Calculated properties

## CaMn2As2 (space group P-3m1)
r2SCAN meta-GGA results
modulus of elasticity in shear: 39.7 GPa
E: 97.1 GPa
transverse contraction ratio: 0.22
density ρ: 4.62 g/cm3
B: 58.4 GPa
universal anisotropic index: 0.13

## RbSrIrCl6 (space group P312)
r²SCAN+rVV10 results
effective mass of electrons: 4.40 m₀

## SrAuSbTe3 (space group P2_1/m)
r²SCAN+rVV10 results
number of electrons in occupied 5d states per Au atom: 9.8
VBM-referenced center of mass of the occupied Au 5d partial DOS: -4.18 eV
number of electrons in occupied 5s states per Sb atom: 2.0
VBM-referenced center of mass of the occupied Sb 5s partial DOS: -9.03 eV
number of electrons in occupied 5p states per Sb atom: 2.6
number of electrons in occupied 5s states per Te atom: 1.9

## In2GeIBrCl2 (space group I4mm)
HSE06 hybrid DFT results
theoretical bandgap: 1.91 eV

## Y2TiS5 (space group Pnma)
r2SCAN meta-GGA results
EFG Vzz (Y): 3.47 ×10²¹ V/m²
asymmetry parameter η of the Y EFG tensor: 0.34
EFG Vzz (Ti): -3.18 ×10²¹ V/m²
asymmetry parameter η of the Ti EFG tensor: 0.71
magnitude of the Ti quadrupole coupling constant: 19.0 MHz
highest nuclear quadrupole resonance frequency of titanium: 3.85 MHz

## CaPdF6 (space group P-31c)
r2SCAN meta-GGA results
n-type DOS effective mass: 15 m₀
effective density of states at the conduction band edge at 300 K: 1.4e+21 cm^-3
energy difference between the first and second conduction bands: 0.00 eV
effective mass of a hole (m*h): 6.0 m₀
valence band DOS mass: 14 m₀
300 K effective density of valence-band states NV: 1.3e+21 cm^-3

## Fe2CoSi (space group Immm)
r²SCAN+SOC results
spin-only magnetisation: 1.65 T
measured: Fe2CoSi (F-43m): saturation moment per atom = 1.3 μB (polycrystal, 1.8 K, SQUID magnetometry)

## CaScPt2Ga4 (space group Amm2)
r2SCAN meta-GGA results
Ca 3d PDOS at EF (states/eV/Ca atom): 0.34
Sc 3d PDOS at EF (states/eV/Sc atom): 0.87
Pt 5d PDOS at EF (states/eV/Pt atom): 0.21
Ga 4s PDOS at EF (states/eV/Ga atom): 0.040
Ga 4p PDOS at EF (states/eV/Ga atom): 0.34

## LaNi4Ge2 (space group I4/mcm)
r2SCAN meta-GGA results
theoretical bandgap: 0.00 eV

## Ba5Si4 (space group C2/m)
r2SCAN meta-GGA results
remark: metallic, and in good metals electrons carry most of the heat
Pugh's ratio B/G: 1.66
longitudinal wave velocity: 3.48 km/s
transverse wave speed cT: 2.01 km/s
Debye sound velocity vD: 2.23 km/s
Debye temperature: 206 K
κ_min: 0.40 W/(m·K)

## Ni8As2P (space group C2/m)
r2SCAN meta-GGA results
CIE L*: 78
a*: 2
CIELAB yellow-blue coordinate b*: 8
C* (CIELAB color): 8

## MgPtZn2 (space group I4/mmm)
r2SCAN meta-GGA results
number of electrons in occupied 5d states per Pt atom: 9.4
mean energy of the filled platinum 5d states measured from the Fermi level: -3.63 eV
number of electrons in occupied 3d states per Zn atom: 10
mean energy of the filled zinc 3d states measured from the Fermi level: -7.71 eV

## Li3NiMn3O8 (space group P-1)
r²SCAN+U results
ΔHf: -1.98 eV per atom

## Zr4In3Al (space group P4/mmm)
r2SCAN meta-GGA results
number of electrons in occupied 3p states per Al atom: 2.2
mean energy of the filled aluminum 3p states measured from the Fermi level: -2.57 eV

## YScPd2 (space group P4/mmm)
r2SCAN meta-GGA results
optical absorption per unit volume of a small spherical particle in water between 400 and 700 nm: 32 μm²/μm³
optical absorption per unit volume of a small spherical particle in water between 700 and 1350 nm: 6.9 μm²/μm³

## Ba2Pt4Zn3Ga (space group P-4m2)
r2SCAN meta-GGA results
ΔHf: -0.74 eV per atom

## Ag7Te (space group Fm-3m)
r2SCAN meta-GGA results
number of electrons in occupied 4d states per Ag atom: 9.9
mean energy of the filled silver 4d states measured from the Fermi level: -4.95 eV
number of electrons in occupied 5s states per Te atom: 1.9
mean energy of the filled tellurium 5s states measured from the Fermi level: -12.08 eV
number of electrons in occupied 5p states per Te atom: 4.4
mean energy of the filled tellurium 5p states measured from the Fermi level: -4.51 eV

## MgPd6Te (space group P4/mmm)
r2SCAN meta-GGA results
ωp: 2.93 eV
root-mean-square Fermi velocity: 3.12 ×10⁵ m/s
ρ0 × λ: 22.3 ×10⁻¹⁶ Ω m²
lowest plasma frequency ωp: 2.49 eV
max. plasma freq.: 3.13 eV
figure of merit ρλ along the optimal transport axis: 18.3 ×10⁻¹⁶ Ω m²

## Cs2GeS3 (space group C2/m)
r²SCAN+rVV10 results
n-type DOS effective mass: 2.2 m₀
effective density of states at the conduction band edge at 300 K: 8.1e+19 cm^-3
energy difference between the first and second conduction bands: 0.45 eV
effective mass of a hole (m*h): 3.6 m₀
valence band DOS mass: 3.5 m₀
300 K effective density of valence-band states NV: 1.6e+20 cm^-3

## NbPd6Au5 (space group Cmmm)
HSE06 hybrid DFT results
theoretical bandgap: 0.00 eV

## Ba3LaTa2O9 (space group P-3m1)
r2SCAN meta-GGA results
real part of the dielectric function at 633 nm: 2.2
ε2 at 633 nm: 0.37

## Li2B2O4(OH)4 (space group P2_1/c)
HSE06 hybrid DFT results
theoretical bandgap: 6.09 eV

## LiUPuSe4 (space group Imma)
r²SCAN+rVV10 results
nearest-neighbour Li–Se distance: 2.64 Å
nearest-neighbour U–Se distance: 2.83 Å
nearest-neighbour Pu–Se distance: 2.90 Å

## LiBaIrF6 (space group P312)
r2SCAN meta-GGA results
nearest-neighbour Ir–F distance: 2.02 Å
nearest-neighbour Li–F distance: 2.06 Å
nearest-neighbour Ba–F distance: 2.59 Å

## Ra2NH (space group P-3m1)
r²SCAN+rVV10 results
Pugh's ratio B/G: 1.74
longitudinal wave velocity: 2.69 km/s
transverse wave speed cT: 1.53 km/s
Debye sound velocity vD: 1.70 km/s
Debye temperature: 174 K
κ_min: 0.38 W/(m·K)

## La3Ag2Au (space group P4/mmm)
r2SCAN meta-GGA results
unscreened Drude plasma frequency ħω_p: 4.86 eV
smallest eigenvalue of the unscreened plasma frequency tensor: 4.48 eV
energy of the lowest plasmon mode: 10.66 eV
−ε1/ε2 at 633 nm: 0.17
solar absorptance at zero transmittance: 40 %
T_lum (film thickness 10 nm): 32 %

## Li2PbCdBr6 (space group R3)
r²SCAN+SOC results
hole-band spin splitting: 96 meV
conduction-band spin splitting Δc: 96 meV
conduction-band spin-splitting coefficient α: 0.41 eV Å

## wesselsite (SrCuSi4O10)
r2SCAN meta-GGA results
elastic tensor component C11: 206 GPa
elastic tensor component C12: 97.1 GPa
elastic tensor component C13: 63.7 GPa
elastic tensor component C33: 113 GPa
elastic tensor component C44: 25.3 GPa
elastic tensor component C66: 59.1 GPa

## CdThBr6 (space group R-3)
r²SCAN+rVV10 results
n-type DOS effective mass: 3.3 m₀
effective density of states at the conduction band edge at 300 K: 1.5e+20 cm^-3
energy difference between the first and second conduction bands: 0.64 eV
effective mass of a hole (m*h): 3.9 m₀
valence band DOS mass: 13 m₀
300 K effective density of valence-band states NV: 1.2e+21 cm^-3

## TmWO4Br (space group P-1)
r2SCAN meta-GGA results
number of electrons in occupied 4p states per Br atom: 5.5
VBM-referenced center of mass of the occupied Br 4p partial DOS: -1.31 eV

## BaCu2Te2 (space group I4/mmm)
r²SCAN+rVV10 results
EFG Vzz (Ba): -1.11 ×10²¹ V/m²
asymmetry parameter η of the Ba EFG tensor: 0.00
magnitude of the Ba quadrupole coupling constant: 6.32 MHz
highest nuclear quadrupole resonance frequency of barium: 3.16 MHz
EFG Vzz (Cu): -0.08 ×10²¹ V/m²
asymmetry parameter η of the Cu EFG tensor: 0.00

## RbYHgTe3 (space group Cmcm)
r²SCAN+rVV10 results
n-type DOS effective mass: 0.30 m₀
effective density of states at the conduction band edge at 300 K: 4.1e+18 cm^-3
energy difference between the first and second conduction bands: 0.55 eV
effective mass of a hole (m*h): 0.42 m₀
valence band DOS mass: 0.65 m₀
300 K effective density of valence-band states NV: 1.3e+19 cm^-3